Simulation summary

PET-OMAD-S (machine-learned potential) predicts that ordered ZnS0.5Te0.5 [R3m] (-0.8% equibiaxial strain in (0001)) (remark: without LO-TO splitting) has a highest optical phonon frequency at Γ of 298 cm⁻¹. DFT (PBEsol) predicts that Ru3CoNb2Ti2 [Fmmm] (-0.75% equibiaxial strain in (100)) (remark: doubtful) has an average volume per atom of 14.4 Å³/atom. DFT (PBEsol) predicts that ordered SnHf0.5Ti0.5O3 [I4mm] (lattice parameters set to Pb2HfTiO6 values) (remark: without LO-TO splitting) has a highest optical phonon frequency at Γ of 819 cm⁻¹. hybrid DFT (HSE06) predicts that Al3NPAs [P3m1] (uniaxially strained by +2.4% along [0001], zero transverse strain) has a calculated bandgap of 0.00 eV. GW (G0W0 from PBE) gives sodium niobate (NaNbO3) [Amm2] a calculated bandgap of 3.42 eV. Measurements on NaNbO3 (perovskite, Pbcm) find a band gap of 3.3 eV. rVV10 gives In2NP [P-6m2] (remark: doubtful) a mean density of states in a window of roughly ±0.2 eV centred on E_F of 0.240 states/eV per atom. DFT (PBE) predicts that Pb2MgSe2Te [P-3m1] (+0.8% uniaxial strain along [0001]) has an average volume per atom of 28.6 Å³/atom. DFT-LDA gives Ni5Pt4Fe2Co [Pmm2] a crystal density of 14.44 g cm⁻³, an average nearest-neighbor distance ⟨d_NN⟩ of 2.530 Å, a lattice parameter a of 3.619 Å, a b-axis lattice constant of 3.621 Å, a lattice parameter c of 10.92 Å and a mean bond length between the Co site and its 12 nearest neighbours of 2.537 Å. PET-OMat-S (machine-learned potential) predicts that palladium silicide (Pd2Si) [Fm-3m] has an E_form of -0.64 eV per atom. Experimentally, Pd2Si (P-62m) has a formation enthalpy of -240 kJ/mol (298 K). MACE-MPA-0 (machine-learned potential) gives Al5Hf3 [Pmmm] (remark: without LO-TO splitting) a highest optical phonon frequency at Γ of 323 cm⁻¹. LAK predicts that lithium fluoride (LiF) [F-43m] (P = 6 GPa) has an average volume per atom of 9.1 Å³/atom. Experimentally, LiF (Fm-3m) at ambient pressure has a volume of 8.17 Å³/atom (diffraction). Stillinger-Weber (force field) predicts that an isolated sheet of ordered Mo0.5W0.5Te2 (strained +1.5% along both in-plane axes) (remark: without LO-TO splitting) has a highest optical phonon frequency at Γ of 316 cm⁻¹. DFT (PBE) predicts that TiSiC2 [Cm] (+0.8% equibiaxial strain in (001)) has a longest C bond length in the first coordination shell of 2.095 Å and an out-of-plane strain normal to (001) of -0.599 %. DFT (PBE) predicts that ordered Hg0.625Zn0.375S0.875Se0.125 [P3m1] (-1.5% equibiaxial strain in (11-20)) has an average volume per atom of 24.5 Å³/atom. r2SCAN+D4 gives copper aluminum oxide (CuAlO2) [R-3m] a calculated direct band gap of 1.460 eV. revPBE predicts that CoNi3Fe3Mn [Pmm2] has a calculated bandgap of 0.00 eV. PBE+D3(BJ) gives GaBP2 [P3m1] (+1.6% equibiaxial strain in (0001)) (remark: without LO-TO splitting) a highest optical phonon frequency at Γ of 707 cm⁻¹. DFT (PBEsol) gives Ni2In-type rubidium sulfide an average volume per atom of 31.7 Å³/atom. Measurements on Rb2S (Fm-3m) find a volume of 37.31 Å³/atom (diffraction). PET-OMat-S (machine-learned potential) gives Al4PAs2Sb [Pmm2] a Θ_D (elastic) of 375.6 K. LAK predicts that Y2Sc3N5 [I4/mmm] (remark: doubtful: it includes the strain energy of another functional's geometry) has an E_form of -1.96 eV per atom. DFT (PBE) predicts that BaCo4P12 [Im-3] has a magnetic moment per atom of 0.00 μB/atom. hybrid DFT (HSE06) predicts that PtTiHfSe6 [P3m1] has a calculated bandgap of 0.00 eV. r2SCAN+rVV10 gives tantalum phosphide (TaP) [P-6m2] (-2.25% equibiaxial strain in (11-20)) a mean density of states in a window of roughly ±0.2 eV centred on E_F of 0.144 states/eV per atom. DFT (PBE) predicts that an isolated sheet of ordered Sb2Se0.5Te2.5 has a calculated bandgap of 0.54 eV.